r2SCAN+rVV10 predicts that La$_{2}$SnTe [R-3m] has a density of 6.21 g/cm³, an energy above competing phases of 21 meV/atom, a cohesive energy of 5.03 eV/atom and a states at Fermi level of 0.17 per eV per atom.

r2SCAN+rVV10 predicts that CuNbTe2 [P21/m] has a density of 7.67 g/cm³, an energy above competing phases of 4 meV/atom, a cohesive energy of 4.38 eV/atom and a states at Fermi level of 0.33 per eV per atom.

r²SCAN gives IrZn$_{15}$ [P-6m2] a density of 8.75 g/cm³, an energy above competing phases of 28 meV/atom, a cohesive energy of 1.90 eV/atom and a states at Fermi level of 0.21 per eV per atom.

r²SCAN predicts that D8₈ Mn$_{5}$Si$_{3}$ has a density of 5.90 g/cm³, an energy above competing phases of -61 meV/atom, a cohesive energy of 4.14 eV/atom and a states at Fermi level of 0.35 per eV per atom. Measurements on it find a density of 6.02 g/cm³ (X-ray).

r²SCAN gives C14 NbMn$_{2}$ an elongation of the equilibrium shape of 1.12, a flatness of the equilibrium shape of 1, a share of the equilibrium shape on its main form of face of 39.8 %, a mean surface energy of the equilibrium shape of 2.31 J/m², a formation energy of a 5 nm particle of 0.206 eV per atom and a sphericity of the equilibrium shape of 0.97.

r2SCAN+rVV10 predicts that Hf$_{5}$Al$_{3}$C [P6$_{3}$/mcm] has a formation energy of -0.53 eV per atom.

r²SCAN gives Pt$_{15}$AlSn$_{4}$(1 1 3) surface [P4/mmm] a work function of 4.94 eV.

r²SCAN predicts that Mo$_{3}$Ir [Pm-3n] has a magnetic moment of 0.00 μB per atom.

HSE06 gives Cu$_{2}$CdSnTe$_{3}$S [Cm] a calculated least direct gap of 0.73 eV.

r²SCAN predicts that La3CoGe3 [C2/m] has a volume of 24.5 Å³ per atom.

r²SCAN gives RbCdGeAs2 [P-1] a density of 4.96 g/cm³, an energy above competing phases of -29 meV/atom and a cohesive energy of 2.69 eV/atom.

HSE06 gives GaTeBr [Pnnm] a calculated least direct gap of 2.92 eV.

r2SCAN+rVV10 gives thallium tetracyanoborate(0 0 1) surface [I4$_{1}$/a] a surface energy of 0.21 J/m².

r2SCAN+rVV10 gives Sc$_{3}$GaO [Pm-3m] a density of 4.53 g/cm³, an energy above competing phases of -36 meV/atom, a cohesive energy of 5.38 eV/atom and a states at Fermi level of 0.57 per eV per atom.

G0W0 with spin-orbit coupling gives InSbSe$_{3}$ [Pnma] a calculated band gap of 1.64 eV. As measured, it has a band gap of 0.92 eV (optical measurement).

r²SCAN gives the (101) surface of Nb7B6C3 [Cmmm] a surface energy of 2.27 J/m².

HSE06 predicts that K$_{2}$Zr(BO$_{3}$)$_{2}$ [R-3m] has a calculated least direct gap of 5.30 eV.

r2SCAN+rVV10 gives Tb2Pt6Al [C2/m] a bulk modulus of 178 GPa.

r²SCAN gives TiWB2 [Amm2] (remark: −1.57 eV on another face) an adsorption energy of F by r2SCAN of -2.576 eV.

HSE06 gives pyrochlore yttrium dititanate a volume of 11.6 Å³ per atom. As measured, it has a volume of 11.70 Å³/atom (293 K, diffraction).

r2SCAN+rVV10 predicts that La3CrN5 [I4/mcm] has a magnetic moment of 0.00 μB per atom.

r2SCAN+rVV10 gives strontium fluorosilicate [Fm-3m] a magnetic moment of 0.00 μB per atom.

the study of adsorption in BEEF-vdW (on RPBE's structures) predicts that Nb$_{5}$Ga$_{4}$(10-10) surface [P6$_{3}$/mcm] has a spread of the adsorption energy of H over BEEF-vdW's ensemble of 0.06 eV, a spread of the adsorption energy of OH over BEEF-vdW's ensemble of 0.24 eV and a spread of the adsorption energy of H less that of OH over BEEF-vdW's ensemble of 0.21 eV.

HSE06 gives aluminum selenate [R-3] a volume of 13.2 Å³ per atom.

r²SCAN predicts that Bi31FeO32Se16 [P4mm] (remark: the magnetic order is undecided) has a largest atomic moment of 3.71 μB, a magnetisation of 0.04 T and a lead of parallel spins over the best other order of 0.0 meV per magnetic atom.

r²SCAN gives TbTiPH [P4/nmm] a volume of 15.1 Å³ per atom.

r2SCAN+D4, harmonic predicts that aluminum arsenite [R-3] has a lowest optical phonon at Γ (negative if imaginary) by r2SCAN of 192 cm⁻¹, a highest phonon at Γ without the LO shift by r2SCAN of 812 cm⁻¹, a lowest phonon among the waves that double the cell (negative if imaginary) by r2SCAN of 24 cm⁻¹, a most imaginary phonon (negative, or 0 if there is none) by r2SCAN of 0 cm⁻¹, a top of the phonon spectrum by r2SCAN of 856 cm⁻¹ and a mean phonon frequency by r2SCAN of 439 cm⁻¹.

optB86b-vdW predicts that titanium nitride fluoride [Pmmn] has a density of 3.85 g/cm³ and an energy above competing phases of 74 meV/atom.

r2SCAN+rVV10 predicts that Ba3OsN3 [P63/m] has an electron effective mass of 1.56 electron masses.

r²SCAN gives W$_{3}$NiB$_{3}$ [Cmcm] a volume of 10.3 Å³ per atom.

r²SCAN predicts that TlIn$_{5}$S$_{7}$ [P2$_{1}$/m] has a bulk modulus of 45 GPa.

r²SCAN predicts that a neutral vacancy on the palladium sublattice in Gd$_{5}$Pd$_{2}$Sb [I4/mcm] has a change of the net moment by a vacancy of 1.28 μB.